Calculated properties

| Formula | Symmetry | Functional | Result | measured |
|---|---|---|---|---|
| EuVSe4 | I41/amd | GGA-PBEsol | density ρ 5.120 g/cm^3; ⟨d_NN⟩ 2.364 Å; length of lattice vector a 9.459 Å; c 7.523 Å; mean radius of the first coordination shell around the selenium site 2.244 Å | - |
| A15 trivanadium silicide | - | GGA-PBEsol | cell volume per atom 12.6 Å3/atom | volume 13.24 Å³/atom (diffraction) |